Simulation summary

Zr₂N₂O (Cm, No. 8) by PBEsol → average distance from Zr to its 4 nearest neighbors 2.141 Å
In₂YN₃ (P3̄m1, No. 164), neutral N-site vacancy (next to 3 In and 3 Y), 24-site supercell by PBE (remark: doubtful: the moment doesn't fit the electron count, so bands are partly filled on this k-mesh) → net spin magnetic moment per cell 0.624 μ_B, highest spin moment of any atom 0.033 μ_B
NiFe₃Lu₂B₄C₂ (C222, No. 21) by PET-OMat-S (machine-learned potential) → V/N 11 Å3/atom
CoTiSi (Pnma, No. 62) by LDA (remark: doubtful: it includes the strain energy of another functional's geometry) → formation energy per atom -0.9 eV atom⁻¹
Ge₂Sc₂Se₅ (P3̄m1, No. 164), free-standing 2D crystal, 2 monolayers by LDA → VBM depth below vacuum 6.1 eV
LiPd2Sn (Fm-3m), Fe substituting for Pd, 1 in 16 by PBEsol → electronic density of states near the Fermi level (within about 0.4 eV) 0.430 states/eV per atom, spin polarization near EF -6.28 %, net spin magnetic moment per cell 1.807 μ_B, highest spin moment of any atom 2.000 μ_B
Sn2STe (Cm), (010) surface, 8.5 Å film by r2SCAN → VBM depth below vacuum 4.6 eV
GeSi₃ (R3̄m, No. 166), neutral Ge-site vacancy, 32-atom supercell, Ge-rich conditions by MACE-MPA-0 (machine-learned potential) → formation energy E_f 2.6 eV
Ta (Im-3m), (110) surface, 9.3 Å film by r2SCAN → average nearest-neighbor distance 2.778 Å, slab thickness between the outermost nuclei 6.797 Å, minimum interatomic distance 2.778 Å
lead(II) oxide, free-standing 2D crystal by r2SCAN → EA 1.8 eV
SrTaNO2 (C2/m), La substituting for Sr (site 1 of 2), 1 in 8 by PBEsol → computed widest band gap in the vicinity of the Fermi level 1.292 eV, computed gap between the highest occupied and lowest unoccupied levels 0.000 eV [measured: undoped SrTaNO2 (alloy, I4/mcm): band gap 2.16 eV (diffuse reflectance)]
WCuAl4 (Cmme), (110) surface, 4.5 Å film by PET-MAD-S 1.6 (machine-learned potential) → γ_surf 1.4 J/m2
wurtzite InAs (P63mc), (10-10) surface, 3.8 Å film by RPBE (remark: doubtful: it includes the strain energy of another functional's geometry) → γ_surf 0.3 J/m2 [measured: InAs (F-43m): surface energy 0.43 J/m² (single crystal, (110) face, indentation)]
Al₅NiPt₂Ru₂ (P4mm, No. 99) by PBE → formation energy per atom -0.8 eV atom⁻¹
HfS2, neutral S vacancy in a sheet, 36-atom cell by PBEsol → highest spin moment of any atom 0.001 μ_B
rutile-type silica (1 1 0), 8.9-Å-thick slab by PBE (remark: doubtful: it includes the strain energy of another functional's geometry) → γ_surf 1.4 J/m2 [measured: SiO2 (phase not stated): mean surface energy 0.2577 J/m² (powder, filler surface in air, sum of dispersion and polar components, gravimetric wetting measurement)]
Zn5S4Te (I-4m2) by PBE → formation energy per atom -0.7 eV atom⁻¹
SnSSe (P1, No. 1) by revPBE (remark: doubtful: it includes the strain energy of another functional's geometry) → formation energy per atom -0.2 eV atom⁻¹
A15 Cr3Pt (Pm-3n), neutral Cr-on-Pt antisite, 32-atom cell by PBEsol (remark: doubtful) → net spin magnetic moment per cell 0.272 μ_B
BaPb₂SrHF₇ (Amm2, No. 38) by SevenNet-0 (machine-learned potential) → formation energy per atom -2.7 eV atom⁻¹
Cr₃InO₄Cl₄ (Fmm2, No. 42), free-standing 2D crystal, 1 monolayer by PBE+U → net spin moment 0.8 μ_B/atom
Ba2TaSnO6 (P4/mmm) by LDA (remark: doubtful: it includes the strain energy of another functional's geometry) → formation energy per atom -2.9 eV atom⁻¹
α-tin monoxide, free-standing 2D crystal, 1 monolayer by LDA → EA 2.7 eV [measured: SnO (P4/nmm): electron affinity 3.8 eV (printed film about 4 nm thick, UPS)]
TiScH₄ (R3̄m, No. 166) by PBEsol → unit-cell parameter a 3.211 Å, length of lattice vector c 15.71 Å